DFT results

Compound  Space group  System  Method  Remark  ω_max(Γ) [cm^-1]  expt.
NbP (niobium phosphide)  P-6m2, no. 187  at the lattice parameters of MoP  GGA-PBE  without LO-TO splitting  417  unstrained NbP (I41md): highest zone-centre phonon 391 cm⁻¹ (single crystal, Raman at room temperature)
HgI2 (mercury(II) iodide)  -  isolated sheet  GGA-PBE  without LO-TO splitting  128  -